Computed values

GGA-PBE run on B82 Ni2In finished: cell volume per atom = 14.2 Å^3/atom; vs lab value: volume 13.56 Å³/atom (diffraction)